GGA-PBEsol run on Na2PtI6 (Fm-3m) (remark: without LO-TO splitting) finished: highest optical phonon frequency at Γ = 190 1/cm
MACE-MPA-0 (machine-learned potential) run on Zr2NbN3 (No. 15) finished: configurational energy (Immm ordering taken as zero) = -2.316 meV per atom
MACE-MPA-0 (machine-learned potential) run on HfZr2TiSe8 (No. 111) finished: min. optical phonon freq. at Γ (imag. as negative) = 50.15 1/cm
GGA-PBEsol run on alpha-Hf finished: DOS within ~0.2 eV of E_F = 0.795 states/eV per atom
GGA-PBEsol run on Li2MnF6 (No. 164), (0001) in-plane biaxial strain of -2% finished: largest local magnetic moment (spin contribution) = 2.712 μ_B, E(ε) − E(0) = 3.950 meV per atom, average in-plane stress (tensile positive) = -2.470 GPa
PW91 run on Ti2CrN3 (No. 15) finished: net spin moment = 0.25 μB/atom
r²SCAN run on TaP (No. 109) finished: cell volume per atom = 15.8 Å³/atom
optB88-vdW run on TiWTe4 (P-6m2) (remark: doubtful: the k-mesh, or the interpolation on it, may be too coarse) finished: DOS within ~0.2 eV of E_F = 0.320 states/eV per atom
r²SCAN run on Ga5AlAs6 (No. 8), (001) in-plane biaxial strain of -0.5% finished: directionally averaged hole effective mass (harmonic mean) = 0.174 m_e, E(ε) − E(0) = 0.575 meV per atom, average in-plane stress (tensile positive) = -0.739 GPa
WC run on Sb2RuFeO6 (No. 146) finished: net spin moment = 0.37 μB/atom
GFN1-xTB (tight binding) run on SnGe (No. 216) finished: modulus of rigidity (Hill average) = 22.31 GPa, Hill Young's modulus E_H = 60.06 GPa, elastic modulus C11 = 86.21 GPa, elastic modulus C12 = 54.32 GPa, elastic modulus C44 = 27.95 GPa
GGA-PBEsol run on CaBaTi2O6 (No. 99) (remark: doubtful) finished: average electron effective mass = 0.59 m_e
GGA-PBE run on HfZr2N3 (No. 164) (remark: doubtful: it includes the strain energy of another functional's geometry) finished: configurational energy (P-6m2 ordering taken as zero) = 0.953 meV per atom
HSEsol run on LaGd3S6 (No. 156) finished: largest local magnetic moment (spin contribution) = 6.981 μ_B
PBE0@PBE run on MgCdGe2O4 (Pm) finished: computed band gap = 3.65 eV
rigid-ion Morse (force field) run on Sc2ZnO4 (No. 160) finished: elastic modulus C44 = 70.52 GPa, VRH Poisson's ratio = 0.351, longitudinal wave speed c_L in a polycrystal = 7.577 km s⁻¹, transverse elastic wave velocity in the polycrystal = 3.626 km s⁻¹, Debye temperature from elastic constants = 524.6 K
SevenNet-0 (machine-learned potential) run on beta-Si3N4 finished: cell volume per atom = 10.6 Å³/atom; vs expt.: volume = 10.39 Å³/atom (150 K, diffraction)
GGA-PBE run on DyCoB4 (No. 55) finished: E_form = -0.59 eV atom⁻¹
PET-OMat-S (machine-learned potential) run on Au2Cu2In3Sn (Pmm2) finished: cell volume per atom = 20.3 Å³/atom
Stillinger-Weber (force field) run on hexagonal CdTe (No. 186) finished: min. optical phonon freq. at Γ (imag. as negative) = 53.39 1/cm
LDA run on CuFeV4O12 (No. 2), under uniaxial strain of +1% in the [100] direction, other dimensions fixed finished: net spin moment = 0.28 μB/atom
GGA-PBEsol run on Zr3Al (No. 223) finished: min. optical phonon freq. at Γ (imag. as negative) = 122.2 1/cm
AM05 run on O3-NaScO2 (No. 166), (0001) in-plane biaxial strain of -1.5% finished: computed band gap = 3.98 eV
r²SCAN run on ZrNi6Si6 (No. 191), [0001] axis strained uniaxially by +0.75% finished: average transverse strain = -0.200 %